DFT results

In experiments on MgTe (P63mc), the volume is 33.00 Å³/atom (diffraction). We ran optB86b-vdW on wurtzite MgTe (space group P6<sub>3</sub>mc) and found that its volume is 33.9 Å³ per atom. Measurements on ScCo2 (Fd-3m) find a volume of 13.63 Å³/atom (diffraction). We ran r²SCAN0 on ScCo2 (space group Fd-3m) and found that its volume is 15.4 Å³ per atom. In experiments on Rb2ZrF6 (P-3m1), the volume is 17.60 Å³/atom (diffraction). We ran HSEsol on Rb2ZrF6 (space group P-3m1) and found that its volume is 17.1 Å³ per atom. We ran r²SCAN0 on ScAg<sub>2</sub> (space group I4/mmm) and found that its volume is 18.5 Å³ per atom. In experiments on Fe7C3 (Pnma), the volume is 9.31 Å³/atom (diffraction). When o-Fe<sub>7</sub>C<sub>3</sub> (space group Pnma) is calculated with revPBE+D3, the volume is 8.8 Å³ per atom. When NaOsO<sub>3</sub> (space group Pnma) is calculated with LAK, the volume is 11.0 Å³ per atom. When CsInCl<sub>3</sub> (space group I4/m) is calculated with optB88-vdW, the volume is 31.9 Å³ per atom. In experiments on SrMoO4 (I41/a), the volume is 14.71 Å³/atom (diffraction). We ran PBE0 on scheelite-type SrMoO<sub>4</sub> and found that its volume is 14.7 Å³ per atom. When AlOCl (Pmmn) is measured, the volume is 16.71 Å³/atom (diffraction). We ran MS2 on AlOCl (space group Pmmn) and found that its volume is 15.8 Å³ per atom. Experimentally, Hg3Se2Br2 (C2/m) has a volume of 28.79 Å³/atom (diffraction). We ran rev-vdW-DF2 on Hg<sub>3</sub>Se<sub>2</sub>Br<sub>2</sub> (space group C2/m) and found that its volume is 29.4 Å³ per atom. As measured, Cd2Re2O7 (Fd-3m) has a volume of 12.13 Å³/atom (diffraction). We ran r²SCAN+D4 on cubic pyrochlore Cd<sub>2</sub>Re<sub>2</sub>O<sub>7</sub> and found that its volume is 12.2 Å³ per atom. Measurements on ZrCl3 (C2/m) find a volume of 40.84 Å³/atom (diffraction). We ran PET-OMATPES (a learned potential that was trained on r²SCAN), at its own relaxed structure and not DFT's on ZrCl3 (space group P63/mcm) and found that its volume is 28.3 Å³ per atom. In the lab, ZrN (Fm-3m) shows a volume of 11.99 Å³/atom (diffraction). When cubic ZrN is calculated with r²SCAN0, the volume is 11.9 Å³ per atom. As measured, GeTe (Fm-3m) has a volume of 27.16 Å³/atom (diffraction). When rhombohedral GeTe is calculated with revPBE, the volume is 29.2 Å³ per atom. When SrTa2O6 (Pnma) is measured, the volume is 13.12 Å³/atom (diffraction). We ran BEEF-vdW on alpha-SrTa<sub>2</sub>O<sub>6</sub> and found that its volume is 13.6 Å³ per atom. As measured, NaI (Fm-3m) has a volume of 33.90 Å³/atom (diffraction). When NaI (space group Fm-3m) is calculated with BLYP, the volume is 37.0 Å³ per atom. When AlB2-type ErSi<sub>2</sub> is calculated with r²SCAN0, the volume is 18.3 Å³ per atom. Measurements on NiS (R3m) find a volume of 14.02 Å³/atom (diffraction). When millerite (NiS) is calculated with rev-vdW-DF2, the volume is 13.7 Å³ per atom. In experiments on Tl2Te3 (Cc), the volume is 32.91 Å³/atom (diffraction). When Tl<sub>2</sub>Te<sub>3</sub> (space group Cc) is calculated with vdW-DF-cx, the volume is 33.6 Å³ per atom. We ran PBE+U on Pb<sub>3</sub>BiV<sub>3</sub>O<sub>12</sub> (space group Cc) and found that its volume is 17.4 Å³ per atom. Measurements on CaIrO3 (Cmcm) find a volume of 11.29 Å³/atom (2 K, diffraction). We ran rev-vdW-DF2 on CaIrO<sub>3</sub> (space group Cmcm) and found that its volume is 11.3 Å³ per atom. When Sc<sub>5</sub>Ga<sub>3</sub> (space group P6<sub>3</sub>/mcm) is calculated with RPBE, the volume is 21.9 Å³ per atom. Experiment gives YSb (Fm-3m) a volume of 29.28 Å³/atom (diffraction). When rock-salt YSb (space group Fm-3m) is calculated with hybrid DFT (HSE06), the volume is 29.7 Å³ per atom. As measured, Ca3WO6 (P21/c) has a volume of 12.91 Å³/atom (diffraction). When Ca3WO6 (space group P21/c) is calculated with DFT (PBEsol), the volume is 12.7 Å³ per atom.